{"formula": "orthorhombic Ag3LaBa2O7", "sg": "No. 47", "case": "cell parameters taken from Ba2LaCu3O7", "xc": "r²SCAN+rVV10", "remark": "doubtful", "DOS near EF (about ±0.4 eV) [states/eV per atom]": 0.130}
{"formula": "cubic GaK2BO4", "sg": "No. 216", "case": "under an applied pressure of 7.5 GPa", "xc": "PBEsol", "remark": "without LO-TO splitting", "maximum zone-center phonon frequency (no LO-TO splitting) [cm⁻¹]": 1105}
{"formula": "tetragonal GeScBiTe4", "sg": "No. 119", "case": "uniaxially strained by +3% along [001]", "xc": "r2SCAN", "strain energy per atom [meV/atom]": 8.452, "uniaxial tensile stress (negative in compression) [GPa]": 2.653}
{"formula": "cubic ScInAu2F6", "sg": "No. 225", "xc": "PET-MAD-S 1.6 (machine-learned potential)", "average volume per atom [Å³ per atom]": 15.0}
{"formula": "tetragonal VHfPb2O6", "sg": "No. 99", "xc": "PBE+U", "average volume per atom [Å³ per atom]": 13.9}
{"formula": "HfPtS2Se2", "sg": "Pm", "xc": "PET-OMAD-S+D3(BJ) (machine-learned potential)", "remark": "without LO-TO splitting", "maximum zone-center phonon frequency (no LO-TO splitting) [cm⁻¹]": 337}
{"formula": "orthorhombic ordered TiSi0.5Ge0.5", "sg": "No. 47", "case": "+2.4% (100) biaxial strain", "xc": "PBEsol", "average volume per atom [Å³ per atom]": 15.2}
{"formula": "Sn2PtS5Se", "sg": "Cm", "case": "+1% biaxial strain in the (100) plane", "xc": "PBE", "directionally averaged hole effective mass (harmonic mean) [m_e]": 0.449}
{"formula": "monoclinic ordered Ta1.5Nb0.5O5", "sg": "No. 6", "case": "+2.4% (001) biaxial strain", "xc": "r2SCAN", "remark": "doubtful", "CBM effective mass [m_e]": 0.75}
{"formula": "hexagonal MnAuP", "sg": "No. 189", "xc": "PBE", "theoretical energy band gap [eV]": 0.00}
{"formula": "ScInAlN3", "sg": "Imm2", "xc": "PET-OMat-S (machine-learned potential)", "remark": "without LO-TO splitting", "maximum zone-center phonon frequency (no LO-TO splitting) [cm⁻¹]": 582}
{"formula": "hexagonal Sn2KSbF2", "sg": "No. 187", "case": "under an applied pressure of 2 GPa", "xc": "PBEsol", "lattice parameter a [Å]": 3.829, "lattice parameter c [Å]": 10.52, "density ρ [g/cm³]": 5.426, "mean nearest-neighbour (NN) spacing [Å]": 2.784, "Sb-site bond length averaged over the 6 nearest neighbours [Å]": 2.960}
{"formula": "tetragonal In3Ru", "sg": "No. 136", "case": "uniaxially strained by +1.5% along [110]", "xc": "PBE", "remark": "doubtful: the gap is so narrow that the bands may be inverted", "directionally averaged hole effective mass (harmonic mean) [m_e]": 0.255}
{"formula": "Li2NiAlO4", "sg": "C2/m", "case": "+1.5% biaxial strain in the (001) plane, other dimensions held", "xc": "PBE", "magnetic moment [μB per atom]": 0.12}
{"formula": "YPdGaO4", "sg": "I4mm", "xc": "PBE", "remark": "doubtful", "DOS near EF (about ±0.2 eV) [states/eV per atom]": 0.139}
{"formula": "rhombohedral GaScO3", "sg": "No. 148", "case": "cell parameters taken from InGaO3", "xc": "PBE", "theoretical energy band gap [eV]": 3.78}
{"formula": "orthorhombic MgCaAsBr", "sg": "No. 25", "xc": "PBE", "remark": "doubtful: it relaxed to a cell whose proportions differ from the given one's by over 8%", "formation energy [eV atom⁻¹]": -1.07}
{"formula": "Ga4Br7", "sg": "R-3m", "case": "+1.5% biaxial strain in the (0001) plane, other dimensions held", "xc": "HSE06@PBE", "theoretical minimum vertical band gap [eV]": 2.832}
{"formula": "monoclinic Ni2Pd3VSiGe2", "sg": "No. 6", "case": "-1.2% (001) biaxial strain", "xc": "PBEsol", "d_max from Pd to its first coordination shell [Å]": 3.212, "relative change in the (001) interplanar spacing [%]": 1.748}
{"formula": "monoclinic NiPdPtFe", "sg": "No. 10", "xc": "PBEsol", "average volume per atom [Å³ per atom]": 13.1}
{"formula": "orthorhombic V2TiWSi4", "sg": "No. 25", "case": "-0.75% (100) biaxial strain", "xc": "PBEsol", "DOS near EF (about ±0.2 eV) [states/eV per atom]": 0.477, "strain energy per atom [meV/atom]": 1.076, "mean biaxial stress (tension positive) [GPa]": -1.595}
{"formula": "CsCu2Br3", "sg": "Cmcm", "case": "-1% uniaxial strain along [010]", "xc": "PBEsol", "theoretical energy band gap [eV]": 1.43, "lab value": "unstrained CsCu2Br3 (Cmcm): optical gap 3.89 eV (powder, photoluminescence excitation peak at room temperature)"}
{"formula": "h-BN", "sg": "No. 194", "case": "uniaxially strained by +3% along [1-100]", "xc": "GW (G0W0 from PBE)", "theoretical energy band gap [eV]": 4.92, "lab value": "unstrained BN (hexagonal, P63/mmc): band gap 5.8 eV (direct)"}
{"formula": "trigonal Al3Pt2", "sg": "No. 164", "case": "under an applied pressure of 10 GPa", "xc": "MEAM (force field)", "average volume per atom [Å³ per atom]": 15.4}
{"formula": "trigonal GaIn2PSb2", "sg": "No. 156", "xc": "r²SCAN+D4", "remark": "without LO-TO splitting", "maximum zone-center phonon frequency (no LO-TO splitting) [cm⁻¹]": 308}
{"formula": "NbTi3Si3Ge", "sg": "Pm", "xc": "PBEsol", "DOS near EF (about ±0.2 eV) [states/eV per atom]": 0.585}
{"formula": "tetragonal SnCO4", "sg": "No. 82", "case": "+2.4% (001) biaxial strain", "xc": "PBE0@PBE", "theoretical minimum vertical band gap [eV]": 5.549}
{"formula": "tetragonal WSi2", "sg": "I4/mmm", "case": "-3.6% uniaxial strain along [001], other dimensions held", "xc": "LDA", "DOS near EF (about ±0.2 eV) [states/eV per atom]": 0.081}
{"formula": "MnRu2Al", "sg": "I4/mmm", "case": "-3% biaxial strain in the (001) plane, other dimensions held", "xc": "r²SCAN+rVV10", "DOS near EF (about ±0.4 eV) [states/eV per atom]": 0.367, "maximum spin magnetic moment on a single atom [Bohr magnetons]": 2.662}
{"formula": "monoclinic AlSc3Y4N8", "sg": "No. 10", "xc": "HSEsol", "theoretical energy band gap [eV]": 0.97}
{"formula": "tetragonal Al2CuCo", "sg": "No. 123", "case": "under an applied pressure of 2 GPa", "xc": "PBE", "remark": "without LO-TO splitting", "maximum zone-center phonon frequency (no LO-TO splitting) [cm⁻¹]": 367}
{"formula": "orthorhombic Al3CuNiCo", "sg": "No. 63", "xc": "r2SCAN", "DOS near EF (about ±0.4 eV) [states/eV per atom]": 0.468}